Calculated properties

Compound	Space group	System	Functional	Remark	Atomic volume [Å^3/atom]	expt.
Na2AgAuTe2	P-6m2, hexagonal	-	PBEsol	-	25.9	-
ZrTiTa2Si4Ge4	Pmm2	-	PBEsol	-	16.3	-
C4F6	R-3m, rhombohedral	at p = 3 GPa	PET-MAD-S 1.6+D3(BJ) (machine-learned potential)	-	11.1	-
Ga6AlBN4As4	P1, triclinic	(001)-plane biaxial strain: +3%	PBEsol	-	16.0	-
FeGaAl	I4mm, tetragonal	-	PBEsol	-	12.5	-
NaH6PO6	P212121, orthorhombic	at p = 2.5 GPa	PBEsol	-	8.8	NaH6PO6 (P212121) at ambient pressure: volume = 9.77 Å³/atom (diffraction)
ordered SnPbS0.5Se1.5	P3m1, trigonal	-	PET-OMAD-S (machine-learned potential)	-	32.7	-
PbHfO3	I4/m, tetragonal	at p = 5 GPa	r2SCAN	-	15.3	PbHfO3 (Pbam) at ambient pressure: volume = 14.12 Å³/atom (diffraction)
Sr2In6Cd	P-3m1	-	MACE-MPA-0 (machine-learned potential)	-	28.8	-
FeCoNi	Pnma, orthorhombic	-	HSE06	doubtful	12.1	-
HfZr3O8	P-4m2	-	PBEsol	-	11.0	-
V2WO8	P1, triclinic	ordered, space group Cm, 20% unlike pairs	PET-OMat-S (machine-learned potential)	-	13.3	-
MgIrLi2	P4/mmm, tetragonal	-	HSE06	-	14.7	-
Fe5CoNi6	Immm	-	r2SCAN	-	11.1	-
Re3Pt	Pm-3m, cubic	-	r2SCAN	-	14.7	-
AgAl2S4	P-42m	+1.5% biaxial strain in the (001) plane	BLYP	-	24.3	-
Cu2CdSnO4	Imm2	-	SevenNet-0 (machine-learned potential)	not the ground state	16.0	-
Rb2SrCdP2	P-4m2, tetragonal	-	PET-OMAD-S (machine-learned potential)	-	30.4	-
ScPtCuAl	F-43m, cubic	-	r²SCAN+D3(BJ)-ATM	-	15.2	-
Zr4HfTaMo2C8	C2/m, monoclinic	(001)-plane biaxial strain: +2%	PET-OMat-S (machine-learned potential)	-	12.3	-
Ba3Sc2Cu2O5S2	I4/mmm, tetragonal	(110)-plane biaxial strain: -1%	PBEsol	-	15.9	-
Fe2Pt2Ni3	Cmmm	+0.5% uniaxial strain along [100]	PBEsol	-	12.3	-
Zn4Hg3Se3Te4	R3m, rhombohedral	-	SevenNet-0 (machine-learned potential)	-	29.8	-
W2RuPd2Si4	P3m1, trigonal	-	OFR2	-	16.3	-